Simulation summary

With linear response in r2SCAN, we obtain for AsPd₂Se (space group P2₁/c) an electron-phonon coupling λ of 0.76.
With DD-RSH-CAM with spin-orbit coupling, we obtain for CsO₃Pa (space group Pm3̄m) a theoretical band gap of 5.74 eV.
Calculations on BrCGd₂N₃ (space group Cmmm) with r2SCAN yield a volume of 16.6 Å³ per atom.
With derived from Eliashberg theory (on r2SCAN's linear response, with PBEsol's spin-orbit correction), we obtain for Sc3SbTe2 (space group R-3m) (spin-orbit: if heavy) a depairing current density without defects of 0.00 MA/cm².
Calculations on O₅SnTi₂ (space group Pmmn) with HSE06 yield a theoretical least direct gap of 3.35 eV, a density of 4.52 g/cm³ and an energy above competing phases of 127 meV/atom.
With r2SCAN, we obtain for ErKTe₂ (space group R3̄m) a lattice thermal conductivity in its best direction at 300 K by the Boltzmann equation in r2SCAN of 3.29 W/(m K).
Calculations on Hf2O(PO4)2 (space group Cmce) with r2SCAN yield a shear modulus of 72 GPa and a Young's modulus of 189 GPa.
With r2SCAN+rVV10, we obtain for Zn2Ge2AsP3 (space group C2) a shear modulus of 52 GPa and a Young's modulus of 130 GPa.
With r2SCAN+rVV10, we obtain for HfLiS₂ (space group R3m) a density of 5.88 g/cm³, an energy above competing phases of 80 meV/atom, a cohesive energy of 5.28 eV/atom and a states at Fermi level of 0.31 per eV per atom.
Calculations on CaSn₄Te₅ (space group I4/mmm) with r2SCAN+rVV10 yield a bulk modulus of 45 GPa.
Calculations on Zr6AgIn (space group Pm-3) with r2SCAN yield a volume of 21.8 Å³ per atom.
With r2SCAN, we obtain for PdSe₂ (palladium diselenide) (space group C2/c) a density of 6.98 g/cm³, an energy above competing phases of -37 meV/atom and a cohesive energy of 3.37 eV/atom. As measured, PdSe2 (distorted pyrite-type orthorhombic, Pbca) has a density of 6.77 g/cm³.
Calculations on Ga₃NiZr₂ (space group Cm) with r2SCAN yield a phonon-limited resistivity at 300 K along the best direction in r2SCAN of 30.22 μΩ cm, a ratio of the highest to the lowest resistivity by direction in r2SCAN of 1.74, a phonon-limited resistivity at 77 K by Ziman's formula in r2SCAN of 6.79 μΩ cm, a rise of the phonon-limited resistivity with temperature at 300 K in r2SCAN of 0.358 % per K, a Drude lifetime of the electrons at 300 K in r2SCAN of 10.9 fs and a plasma energy in r2SCAN of 3.29 eV.
Calculations on GeSi₂Sr₂Zn (space group Pmm2) with r2SCAN+rVV10 yield a formation energy of -0.54 eV per atom.
With r2SCAN, we obtain for HgTe₂Y₃ (space group Immm) a product of λ and the phonons' mean square energy in r2SCAN of 38 meV² and a logarithmic mean energy of the phonons that couple in r2SCAN of 9.8 meV.
Calculations on C₄PtTh₆ (space group Cmcm) with HSE06 yield a theoretical band gap of 0.00 eV.
With HSE06+D3, we obtain for Ag₂CdSiTe₄ (space group I4̄2m) a volume of 29.9 Å³ per atom.
With r2SCAN, we obtain for In₂PdSr (space group Cmcm) a root-mean-square Fermi velocity of 6.48 10⁵ m/s, a plasma frequency along a of 4.23 eV, a plasma frequency along b of 3.84 eV and a plasma frequency along c of 4.74 eV.
With Ziman's formula (on r2SCAN's electron-phonon coupling, with PBEsol's spin-orbit correction), we obtain for CuTiW (space group P4/nmm) a rise of the phonon-limited resistivity with temperature at 300 K of 0.377 % per K.
With r2SCAN+rVV10, we obtain for GeOPr (space group R3̄m) a formation energy of -2.27 eV per atom.
Calculations on AlCu₂InS₂Se₂ (space group P1) with HSEsol yield a theoretical band gap of 1.77 eV.
With r2SCAN, we obtain for La6BO6N3 (space group Cmcm) a formation energy of -2.91 eV per atom.
Calculations on ordered ZnTe₀.₇₅Se₀.₂₅ (space group P4̄3m) with Boltzmann equation in r2SCAN+rVV10 yield a share of the lattice thermal conductivity that is tunnelling between modes at 300 K by the Boltzmann equation in r2SCAN of 1.57 %, a ratio of the best direction's lattice thermal conductivity to the worst's at 300 K by the Boltzmann equation in r2SCAN of 1.00, a lattice thermal conductivity in its worst direction at 300 K by the Boltzmann equation in r2SCAN of 13.50 W/(m K), a mean width of the phonons, as a share of their frequency, at 300 K by the Boltzmann equation in r2SCAN of 1.01 % and a mean lattice thermal conductivity in r2SCAN with dispersion forces at 300 K of 13.5 W/(m K).
With Boltzmann equation in r2SCAN, with Sr's mass set to 40.1, we obtain for Ruddlesden–Popper O₇Sn₂Sr₃ (space group Cmc2₁) (temperature: 300, mass of: Sr, mass: 40.1) a mean lattice thermal conductivity at 300 K by the Boltzmann equation in r2SCAN, with one element's mass changed of 2.80 W/(m K), a lattice thermal conductivity in its best direction at 300 K by the Boltzmann equation in r2SCAN, with one element's mass changed of 3.10 W/(m K), a lattice thermal conductivity in its worst direction at 300 K by the Boltzmann equation in r2SCAN, with one element's mass changed of 2.36 W/(m K), a ratio of the best direction's lattice thermal conductivity to the worst's at 300 K by the Boltzmann equation in r2SCAN, with one element's mass changed of 1.31, a mean lattice thermal conductivity with one isotope of each element at 300 K by the Boltzmann equation in r2SCAN, with one element's mass changed of 2.81 W/(m K) and a mean width of the phonons, as a share of their frequency, at 300 K by the Boltzmann equation in r2SCAN, with one element's mass changed of 3.36 %.
With r2SCAN, we obtain for the (110) surface plane of Al₄Ni₃Rh (space group P4/mmm) (nonmagnetic calculation) a surface energy of 1.81 J/m².
Calculations on Na2Ti3O7-type lithium trititanate with r2SCAN yield a volume of 10.9 Å³ per atom.
Calculations on Cu3MgFe2O8 (space group C2/m) (temperature: 300, grain: 20) with Boltzmann equation in r2SCAN+U yield a mean width of the phonons, as a share of their frequency, at 300 K by the Boltzmann equation in r2SCAN+U of 1.18 % and a share of the lattice thermal conductivity that is tunnelling between modes at 300 K by the Boltzmann equation in r2SCAN+U of 2.49 %.
With Boltzmann equation in r2SCAN, with Li's mass set to 64, we obtain for Suzuki-type Br₈Li₆Mg (space group Fm3̄m) (temperature: 300, mass of: Li, mass: 64.0) a mean width of the phonons, as a share of their frequency, at 300 K by the Boltzmann equation in r2SCAN, with one element's mass changed of 15.7 %.
With r2SCAN, we obtain for As₇Lu₂Ni₁₂ (space group P6̄) a theoretical band gap of 0.00 eV.
With Boltzmann equation in r2SCAN, with Sr's mass set to 40.1, we obtain for SrSc2O4 (space group Pnma) (temperature: 300, grain: 20, mass of: Sr, mass: 40.1) a mean lattice thermal conductivity in grains of 20 nm at 300 K by the Boltzmann equation in r2SCAN, with one element's mass changed of 4.36 W/(m K).
Calculations on cubic perovskite BaNbO₃ (space group Pm3̄m) with r2SCAN yield a volume of 13.8 Å³ per atom. Experimentally, it has a volume of 13.18 Å³/atom (diffraction).
With r2SCAN+rVV10, we obtain for AgMg₃Se₄ (space group Pm3̄m) a volume of 20.3 Å³ per atom.